La$_{4}$SnBi$_{2}$ (I$\bar{4}$2d, no. 122)
functional: r2SCAN+rVV10
average volume per atom: 34.0 Å3/atom

Sr$_{3}$P$_{4}$ (Fdd2, no. 43)
functional: r2SCAN
average volume per atom: 26.1 Å3/atom
expt.: volume = 25.90 Å³/atom (diffraction)

Nb$_{8}$Fe (Fmmm, no. 69)
functional: r2SCAN
average volume per atom: 17.1 Å3/atom

SiPN$_{3}$ (Cc, no. 9)
functional: r2SCAN
average volume per atom: 11.2 Å3/atom

In$_{4}$Se$_{3}$ (Pnnm, no. 58)
functional: r2SCAN
average volume per atom: 28.6 Å3/atom

Sc$_{5}$SiSe$_{4}$ (I4/m, no. 87)
functional: PBEsol
average volume per atom: 19.7 Å3/atom

Y$_{3}$RuO$_{7}$ (C222$_{1}$, no. 20)
functional: r2SCAN
average volume per atom: 12.9 Å3/atom

LiZr3In4 (P4/mmm)
functional: PBEsol
average volume per atom: 20.3 Å3/atom

Pr$_{2}$SiO$_{4}$(CN$_{2}$) (P$\bar{1}$, no. 2)
functional: r2SCANh
average volume per atom: 13.6 Å3/atom

SrLa$_{2}$Mn$_{6}$Ge$_{6}$ (I4/mmm, no. 139)
functional: r2SCAN
average volume per atom: 19.9 Å3/atom

KSrAg2Te4 (I4mm)
functional: HSE06
average volume per atom: 30.5 Å3/atom

MoTe2O7 (P21/c)
functional: r2SCAN+rVV10
average volume per atom: 14.3 Å3/atom
expt.: volume = 14.51 Å³/atom (diffraction)

MgHgCd2Se4 (I-42m)
functional: r2SCAN+rVV10
average volume per atom: 27.9 Å3/atom

MgCr$_{4}$Se$_{8}$ (F$\bar{4}$3m, no. 216)
functional: r2SCAN
average volume per atom: 22.0 Å3/atom

Mg$_{7}$Sn$_{4}$ (Immm, no. 71)
functional: r2SCAN+rVV10
average volume per atom: 24.6 Å3/atom

Ba$_{3}$Sn$_{2}$ (P4/mbm, no. 127)
functional: r2SCAN
average volume per atom: 43.2 Å3/atom

HoFe2Ge2 (I4/mmm)
functional: r2SCAN
average volume per atom: 16.5 Å3/atom

VMoAs$_{2}$ (Pmc2$_{1}$, no. 26)
functional: r2SCAN
average volume per atom: 16.0 Å3/atom

Dy$_{2}$Se$_{2}$S (Immm, no. 71)
functional: r2SCAN+rVV10
average volume per atom: 27.3 Å3/atom

kravtsovite (PdAg$_{2}$S)
functional: PBEsol
average volume per atom: 16.5 Å3/atom

CsMgScSe$_{3}$ (Cmcm, no. 63)
functional: r2SCAN
average volume per atom: 29.6 Å3/atom

Sc$_{2}$Co$_{3}$Cu (R$\bar{3}$m, no. 166)
functional: r2SCAN
average volume per atom: 14.0 Å3/atom

Ba(BF$_{4}$)$_{2}$ (C2/m, no. 12), NM calculation
functional: r2SCAN
average volume per atom: 12.6 Å3/atom
expt.: Ba(BF4)2 (C2/m): volume = 12.61 Å³/atom (200 K, diffraction)

K$_{2}$WSe$_{4}$ (Pnma, no. 62)
functional: r2SCAN+rVV10
average volume per atom: 30.8 Å3/atom

beta-Si$_{3}$N$_{4}$ (P6$_{3}$/m, no. 176)
functional: r2SCAN
average volume per atom: 10.4 Å3/atom
expt.: volume = 10.40 Å³/atom (295 K, diffraction)

Cs$_{2}$Hf$_{3}$Se$_{6}$ (P2$_{1}$/c, no. 14), NM calculation
functional: r2SCAN+rVV10
average volume per atom: 29.2 Å3/atom

Tb2PbN (P63/mmc)
functional: r2SCAN
average volume per atom: 21.5 Å3/atom

Ca$_{2}$FeSbO$_{6}$ (P2$_{1}$/m, no. 11)
functional: r2SCAN
average volume per atom: 11.7 Å3/atom

Ge5Te6 (R-3m)
functional: HSE06
average volume per atom: 27.6 Å3/atom

Sc$_{2}$GeS$_{4}$ (Pnma, no. 62)
functional: HSE06
average volume per atom: 20.9 Å3/atom

3R-CaGe2 (R-3m)
functional: optB86b-vdW
average volume per atom: 23.7 Å3/atom

NbGaSi (Cmcm)
functional: r2SCAN
average volume per atom: 15.4 Å3/atom